PBEsol predicts that rhombohedral Bi (space group R-3m) (+1.5% uniaxial strain along [1-100]) (remark: without LO-TO splitting) has a highest zone-center phonon frequency of 96 cm-1. Measurements on unstrained Bi (rhombohedral (A7), R-3m) find a highest zone-centre phonon of 98 cm⁻¹ (Raman). MACE-MPA-0 (machine-learned potential) gives tetragonal ZrMoN (space group P4/nmm) (remark: without LO-TO splitting) a highest zone-center phonon frequency of 543 cm-1. PET-MAD-S 1.6 (machine-learned potential) gives orthorhombic FrPdH (space group Cmcm) (remark: without LO-TO splitting) a highest zone-center phonon frequency of 1500 cm-1. r2SCAN predicts that LiSi2P3 (space group Imm2) (+1.5% shear strain between [001] and [100]) (remark: without LO-TO splitting) has a highest zone-center phonon frequency of 526 cm-1. PET-OMat-S (machine-learned potential) gives LuCuNO (space group P4/mmm) (remark: without LO-TO splitting) a highest zone-center phonon frequency of 570 cm-1. HSE06 predicts that tetragonal CaMo2O4 (space group I41/amd) (ε = +3.6% along [100], all other strain components zero) (remark: without LO-TO splitting) has a highest zone-center phonon frequency of 573 cm-1. rev-vdW-DF2 gives ZrRu2Sn (space group Fm-3m) (-1% biaxial strain in the (001) plane) (remark: without LO-TO splitting) a highest zone-center phonon frequency of 210 cm-1. PBEsol gives rhombohedral LaPd2Ga (space group R-3m) (remark: without LO-TO splitting) a highest zone-center phonon frequency of 198 cm-1. r2SCAN gives rhombohedral RbK2ScCl6 (space group R-3) (uniaxial [11-20] strain of +1%) (remark: without LO-TO splitting) a highest zone-center phonon frequency of 283 cm-1. LDA gives wurtzite CdSe (+2% isotropic strain within the (10-10) plane) (remark: without LO-TO splitting) a highest zone-center phonon frequency of 184 cm-1. PBEsol predicts that trigonal SrZrAu2Zn2 (space group P-3m1) (remark: without LO-TO splitting) has a highest zone-center phonon frequency of 194 cm-1. HISS gives cubic ScRhPdCd (space group F-43m) (remark: without LO-TO splitting) a highest zone-center phonon frequency of 216 cm-1. HSE06 predicts that tetragonal Sc2HfGaC (space group P4/mmm) (remark: without LO-TO splitting) has a highest zone-center phonon frequency of 600 cm-1. PBEsol gives CuIn4AlSe8 (space group P-42m) (remark: without LO-TO splitting) a highest zone-center phonon frequency of 358 cm-1. PET-OMAD-S (machine-learned potential) predicts that tetragonal SrAuCuSi2 (space group I-4m2) (remark: without LO-TO splitting) has a highest zone-center phonon frequency of 371 cm-1. r2SCAN predicts that tetragonal CuScS2 (space group I-42d) (remark: without LO-TO splitting) has a highest zone-center phonon frequency of 364 cm-1. PBEsol predicts that LaYV2O8 (space group I-4) (-3% biaxial strain in the (100) plane) (remark: without LO-TO splitting) has a highest zone-center phonon frequency of 852 cm-1. PET-OMat-S (machine-learned potential) predicts that Ba2VS2Se2 (space group I4/mmm) (remark: without LO-TO splitting) has a highest zone-center phonon frequency of 277 cm-1. HSE06 gives HfPdCu (space group P4/nmm) (remark: without LO-TO splitting) a highest zone-center phonon frequency of 200 cm-1. AM05 gives Ni2AuAg (space group Fm-3m) (on the lattice of Ni2AuSn) (remark: without LO-TO splitting) a highest zone-center phonon frequency of 198 cm-1. PBEsol gives Al5Sb3Se3 (space group Pmm2) (remark: without LO-TO splitting) a highest zone-center phonon frequency of 403 cm-1. PET-MAD-S 1.6 (machine-learned potential) gives trigonal Al6P3As2Sb (space group P3m1) (remark: without LO-TO splitting) a highest zone-center phonon frequency of 458 cm-1. r2SCAN predicts that InAl3P4 (space group P-4m2) (at 2 GPa) (remark: without LO-TO splitting) has a highest zone-center phonon frequency of 472 cm-1. vdW-DF-C09 predicts that TaCu2 (space group I4/mmm) (remark: without LO-TO splitting) has a highest zone-center phonon frequency of 246 cm-1.